First-principles data

1. aluminum oxide Al3O in P6322, lattice fixed to that of Sc3O: WC density of states N(E) averaged over approximately E_F ± 0.2 eV 0.371 states/eV per atom
2. Pd2Co3In3 in P-62m: rev-vdW-DF2 density of states N(E) averaged over approximately E_F ± 0.2 eV 1.132 states/eV per atom, degree of spin polarisation around E_F -66.97 %, maximum atom-resolved spin moment 1.379 Bohr magnetons
3. Bi2O2Te in I4/mmm: TM density of states N(E) averaged over approximately E_F ± 0.2 eV 0.051 states/eV per atom
4. yttrium antimonide YSb in Pm-3m, lattice fixed to that of LaSb: MS-PBEl density of states N(E) averaged over approximately E_F ± 0.2 eV 0.755 states/eV per atom
5. Mg-Ru-Cu compound Mg4RuCu3 in P4/mmm: DFT (LDA) density of states N(E) averaged over approximately E_F ± 0.2 eV 0.577 states/eV per atom
6. Cd1 Se1 Sn1 Te1 in Pmmm, under 2 GPa: DFT-PBEsol density of states N(E) averaged over approximately E_F ± 0.2 eV 0.216 states/eV per atom
7. Fe-Co-Pt-Mn compound FeCoPtMn5 in Pmm2: DFT-PBEsol (remark: doubtful) density of states N(E) averaged over approximately E_F ± 0.2 eV 0.783 states/eV per atom, degree of spin polarisation around E_F -11.70 %, maximum atom-resolved spin moment 2.631 Bohr magnetons
8. Ni in R-3m: MS-B86bl density of states N(E) averaged over approximately E_F ± 0.2 eV 0.930 states/eV per atom, average v_F 3.347 10⁵ m/s, degree of spin polarisation around E_F -66.46 %, maximum atom-resolved spin moment 0.809 Bohr magnetons; vs lab value: Ni (Fm-3m): ordered moment 0.6 μB (for Ni, reduced to saturation at 0 K)
9. Ca-Sc-Mg-Cu compound CaScMg4Cu4 in P-1: DFT (LDA) density of states N(E) averaged over approximately E_F ± 0.2 eV 0.557 states/eV per atom
10. Fe-Pd compound Fe3Pd in Cmmm: DFT-PBEsol density of states N(E) averaged over approximately E_F ± 0.2 eV 0.900 states/eV per atom, average v_F 3.229 10⁵ m/s, degree of spin polarisation around E_F -27.88 %, maximum atom-resolved spin moment 2.670 Bohr magnetons, magnetocrystalline anisotropy per atom (positive favours an easy axis over an easy plane) 0.085 meV per atom, uniaxial magnetocrystalline anisotropy constant K_u (positive for easy axis) 1.101 MJ/m³
11. Fe5Pt4Ni in P4/mmm, +1.5% uniaxial strain along [001]: BEEF-vdW density of states N(E) averaged over approximately E_F ± 0.2 eV 0.647 states/eV per atom, degree of spin polarisation around E_F -45.34 %, maximum atom-resolved spin moment 2.867 Bohr magnetons
12. Ti-Ga compound TiGa7 in Fm-3m, (001) in-plane biaxial strain of +1%, no out-of-plane cell relaxation: MS-B86bl density of states N(E) averaged over approximately E_F ± 0.2 eV 0.525 states/eV per atom
13. Nb-Mo compound NbMo7 in P4/mmm, under 10 GPa: MS0 density of states N(E) averaged over approximately E_F ± 0.2 eV 0.497 states/eV per atom
14. ordered CaAl1.5Ga2.5 in Pm: DFT-PBEsol density of states N(E) averaged over approximately E_F ± 0.2 eV 0.217 states/eV per atom, energy relative to the C222 ordering 28.22 meV per atom
15. Ti-Bi compound TiBi in P213: DFT (r2SCAN) density of states N(E) averaged over approximately E_F ± 0.2 eV 0.589 states/eV per atom, shear modulus (VRH average) 39.96 GPa, E_VRH 105.1 GPa, second-order elastic constant C11 168.6 GPa, second-order elastic constant C12 57.77 GPa, second-order elastic constant C44 32.03 GPa
16. Hf-W compound Hf3W in Immm, lattice fixed to that of Ta3W: rev-vdW-DF2 density of states N(E) averaged over approximately E_F ± 0.2 eV 1.074 states/eV per atom, average v_F 4.128 10⁵ m/s
17. titanium molybdenum nitride TiMoN2 in P63/mmc, strained +2.25% in shear between [1-100] and [0001]: AM05 density of states N(E) averaged over approximately E_F ± 0.2 eV 0.431 states/eV per atom
18. Mo-Ag compound MoAg4 in I4/mmm: DFT-PBEsol density of states N(E) averaged over approximately E_F ± 0.2 eV 0.426 states/eV per atom
19. Sr-Cu-Pb compound SrCuPb in P63/mmc: DFT-PBEsol density of states N(E) averaged over approximately E_F ± 0.2 eV 0.836 states/eV per atom
20. eta2-AlCu, biaxial ε_∥ = +1.5%, (001) plane: TPSS density of states N(E) averaged over approximately E_F ± 0.2 eV 0.210 states/eV per atom
21. chromium indium phosphide Cr6InP in Pm-3: DFT-PBEsol density of states N(E) averaged over approximately E_F ± 0.2 eV 0.725 states/eV per atom, shear modulus (VRH average) 107.6 GPa, E_VRH 275.3 GPa, second-order elastic constant C11 365.4 GPa, second-order elastic constant C12 128.6 GPa, second-order elastic constant C44 101.0 GPa
22. uranium copper phosphide UCuP2 in P4/nmm: PBEsol+SOC density of states N(E) averaged over approximately E_F ± 0.2 eV 1.376 states/eV per atom, maximum atom-resolved spin moment 1.491 Bohr magnetons, maximum absolute local orbital moment 1.734 Bohr magnetons
23. ordered Zr0.25Ti0.75Si0.75Ge0.25 in Pm: SG4 density of states N(E) averaged over approximately E_F ± 0.2 eV 0.369 states/eV per atom
24. Na2NiH4 in I4/mmm: DFT-PBEsol density of states N(E) averaged over approximately E_F ± 0.2 eV 0.142 states/eV per atom, second-order elastic constant C13 20.78 GPa, second-order elastic constant C33 42.08 GPa, second-order elastic constant C44 24.19 GPa